Calculated properties

Formula; Space group; System; Method; Remark; Result; measured
Zn8S2Se3Te3; No. 6; -1.5% biaxial strain in the (001) plane; CHGNet 0.3.0+D3(BJ) (machine-learned potential); -; "total energy per atom referenced to zero strain 2.299 meV atom⁻¹; average in-plane normal stress (+ tensile, − compressive) -1.084 GPa"; -
GaAlSc2SiO8; No. 8; +2% biaxial strain in the (010) plane; PBE0; -; calculated minimum direct band gap 6.266 eV; -
NdS; Fm-3m; +2.4% uniaxial strain along [001]; DFT (PBE); -; magnetic moment per atom 1.8 μB per atom; -
indium gold antimonide (In2AuSb3); No. 8; Imm2 order; RPBE; -; electronic density of states near the Fermi level (within about 0.4 eV) 0.481 states/eV per atom; -
scandium zinc aluminum oxide (ScZnAlO4); No. 160; -; DFT (PBEsol); -; "elastic stiffness c33 301.7 GPa; elastic stiffness c44 62.81 GPa"; -
scandium aluminum oxide (ScAlO3); No. 167; -; SevenNet-l3i5 (machine-learned potential); -; formation energy from the elements -3.2 eV per atom; -
calcium fluoride (CaF2); No. 58; -; HSE06@PBE; -; calculated bandgap energy 9.1 eV; CaF2 (Fm-3m): band gap = 12.2 eV
Sn2Ge3Si3; R3m; -; DFT (PBEsol); -; average volume per atom 24 Å^3/atom; -
magnesium cadmium zinc sulfide (Mg2CdZnS4); No. 121; -1.2% biaxial strain in the (001) plane; HSE06@PBE; -; calculated bandgap energy 3.3 eV; -
TaAlCSi; R3m; -; PET-OMat-S (machine-learned potential); -; bulk modulus K 160 GPa; -
indium gallium aluminum arsenide (InGa2AlAs4); No. 8; -; MACE-MPA-0 (machine-learned potential); -; average volume per atom 25 Å^3/atom; -
Pb4S3Se; No. 12; -; DFT-LDA; doubtful: it includes the strain energy of another functional's geometry; formation energy from the elements -0.6 eV per atom; -
zinc sulfide (ZnS); No. 156; -; DFT (PBEsol); -; average volume per atom 19 Å^3/atom; ZnS (16-layer polytype, P63mc): volume = 19.78 Å³/atom (diffraction)
Nb3AsP2; Cm; -1% biaxial strain in the (010) plane; r2SCAN meta-GGA; -; "total energy per atom referenced to zero strain 3.142 meV atom⁻¹; average in-plane normal stress (+ tensile, − compressive) -2.930 GPa"; -
MgCNi3; Pm-3m; -; DFT (PBE); -; average volume per atom 11 Å^3/atom; -
TiZrN2O; No. 9; -; DFT (PBE); -; "unit-cell edge length a 9.089 Å; lattice parameter b 5.415 Å; c-axis lattice parameter 5.755 Å; ρ 5.158 g/cm^3; average distance from each atom to its closest neighbor 1.966 Å; ∠(a, c) of the conventional cell 123.6 °"; -